First-principles data

* Lu2 Nb1 Se8 Ta1 (P2): LDA (remark: doubtful: it includes the strain energy of another functional's geometry) enthalpy of formation -1.03 eV atom⁻¹
* Cd1 Pd1 Rh1 Zn1 (F$\bar{4}$3m): RPA@r²SCAN enthalpy of formation -0.41 eV atom⁻¹
* Au1 Mg1 Pt1 Sc1 (P4mm): rSCAN enthalpy of formation -0.94 eV atom⁻¹
* Cs2Li3At5 (C2/m): SG4 (remark: doubtful: it includes the strain energy of another functional's geometry) enthalpy of formation -1.24 eV atom⁻¹
* Ag3 Mg4 Sc1 (Im$\bar{3}$m): r²SCAN-L enthalpy of formation -0.04 eV atom⁻¹
* Al1 Ta4 (I4/m): r²SCAN-L enthalpy of formation -0.07 eV atom⁻¹ [observed: Al1 Ta4 (phase not stated): formation enthalpy = -43.5 kJ/mol (298 K, Knudsen effusion mass spectrometry)]
* Ag1 Al1 Cd1 Te3 (Cm): HSE06 enthalpy of formation -0.51 eV atom⁻¹
* Al3 Co4 Sn1 (P4/mmm): MACE-MPA-0 (machine-learned potential) enthalpy of formation -0.39 eV atom⁻¹
* Ga2 Ge1 In1 (R$\bar{3}$m): PBEsol enthalpy of formation 0.11 eV atom⁻¹
* N4 Ta1 W3 (Pm): AM05 (remark: doubtful: it includes the strain energy of another functional's geometry) enthalpy of formation -0.45 eV atom⁻¹
* H6 Na1 Os1 Sc1 (F$\bar{4}$3m): PET-MAD-S 1.6 (machine-learned potential) enthalpy of formation -0.48 eV atom⁻¹
* Mo1 Te2 (P$\bar{6}$m2): r²SCAN+rVV10 enthalpy of formation -0.29 eV atom⁻¹ [observed: Mo1 Te2 (P21/m): formation enthalpy = -84 kJ/mol (powder, 298.15 K, quoted from O'Hare and Hope)]
* Sc1 Se2 Y1 (R$\bar{3}$m): r2SCAN enthalpy of formation -1.92 eV atom⁻¹
* C2 N3 Nb6 O1 (Cm): MACE-MPA-0 (machine-learned potential) (remark: doubtful: it relaxed to a cell whose proportions differ from the given one's by over 8%) enthalpy of formation -0.79 eV atom⁻¹
* Na6 O1 Te2 (P$\bar{3}$m1): r²SCAN+D3(BJ)-ATM enthalpy of formation -1.21 eV atom⁻¹
* BaPd2Au4 (I4/mmm): r²SCAN-L (remark: doubtful: it includes the strain energy of another functional's geometry) enthalpy of formation -0.42 eV atom⁻¹
* Be1 Pb4 S1 Se4 (R3m): PBEsol enthalpy of formation -0.34 eV atom⁻¹
* Rb1 Sb1 Zn1 (F$\bar{4}$3m): PET-OMat-S (machine-learned potential) enthalpy of formation -0.02 eV atom⁻¹
* sulvanite-type Cu$_3$VTe$_4$: PBEsol enthalpy of formation -0.20 eV atom⁻¹
* Hg2 S3 Te2 Zn3 (R3m): r2SCAN enthalpy of formation -0.49 eV atom⁻¹
* lithium niobate-type ZnGeO$_3$: PBEsol enthalpy of formation -1.60 eV atom⁻¹
* Bi1 La1 O6 Pt1 (P312): r2SCAN enthalpy of formation -1.69 eV atom⁻¹
* TiRu2 (Cmcm): HSE06 (remark: doubtful: it includes the strain energy of another functional's geometry) enthalpy of formation -0.27 eV atom⁻¹
* H6 In2 Ra1 (R3m): PBEsol+SOC (remark: doubtful: it includes the strain energy of another functional's geometry) enthalpy of formation 0.10 eV atom⁻¹